Computed values

When Cu4BaAs3 (space group P4/mmm) is calculated with DFT-r2SCAN, the magnetic moment is 0.0 μB/atom. We ran DFT-r2SCAN on PdMg2Sc2 (space group I4/mmm) and found that its bulk modulus is 62 GPa. We ran band alignment in G0W0 (on r2SCAN's bands) on the (100) surface of MgAl2O4 spinel (space group Fd-3m) (remark: a learned potential puts a cut that couldn't be used 0.15 J/m² lower) and found that its G0W0 ionization potential of the most stable surface is 8.81 eV and its electron affinity χ of the lowest-energy surface from G_0W_0 is -0.01 eV. When chalcopyrite AgAlS2 (space group I-42d) is calculated with r2SCAN+rVV10, the particle elongation (Gibbs–Wulff construction) is 1.18, the equilibrium crystal shape (ECS) flatness is 1, the surface area fraction of the dominant form on the equilibrium crystal shape is 56 %, the weighted surface energy γ̄ (Wulff shape) is 0.71 J/m2, the formation energy at a particle size of 5 nm is -0.785 eV per atom and the sphericity of the equilibrium crystal shape is 0.92. We ran DFT-r2SCAN on Zn2TiO4 (space group P4322) and found that its atomic volume is 11 Å³/atom. Experimentally, it has a volume of 10.81 Å³/atom (diffraction). When Ru4Nb3Mg (space group Im-3m) is calculated with DFT-r2SCAN, the formation energy per atom is -0.3 eV per atom. When AlTi4C3 (space group P6_3/mmc) is calculated with DFT-r2SCAN, the shear modulus is 150 GPa and the elastic modulus is 353 GPa. We ran r2SCAN+rVV10 on PbCs2O2 (space group P-1) and found that its formation energy per atom is -1.4 eV per atom.